| Crystal | Symmetry | System | Theory | Result | measured |
|---|---|---|---|---|---|
| NaLiTaNbO6 | R3 | - | PBEsol | directional harmonic mean hole mass ⟨1/m$_h$*⟩⁻¹ 2.314 m0 | - |
| antifluorite Na2Se | Fm-3m | +1% uniaxial strain along [001] | MACE-MPA-0 (machine-learned potential) | volume 26.8 Å³/atom | unstrained Na2Se (Fm-3m): volume 26.31 Å³/atom (diffraction) |
| ordered LiAuSnSb$_{1.5}$As$_{0.5}$ | #42 | - | SevenNet-l3i5 (machine-learned potential) | incompressibility 43 GPa | - |
| Sn$_2$P | #141 | biaxially strained by +2.25% in the (001) plane | PET-MAD-S 1.6 (machine-learned potential) | elastic strain energy 6.937 meV atom⁻¹; avg. in-plane stress (+ = tension) 2.089 GPa | - |
| cotunnite-type stannous chloride | #62 | biaxially strained by +4.5% in the (100) plane | vdW-DF | calculated min. direct gap 3.253 eV | unstrained SnCl2 (Pnma): band gap 3.9 eV (300 K, diffuse reflectance) |
| ordered Mg$_{0.375}$Zn$_{0.625}$Te | #6 | - | PBE | conduction-band effective mass 0.13 m0 | - |
| SrGa2 | P6/mmm | - | revTPSS | density of electronic states g(E) within roughly 0.2 eV on either side of the Fermi level 0.444 states/eV per atom; mean carrier speed at the Fermi energy 5.464 10⁵ m/s | - |
| CuGeO$_2$ | #129 | at 5 GPa | PBE | volumetric strain -5.925 % | - |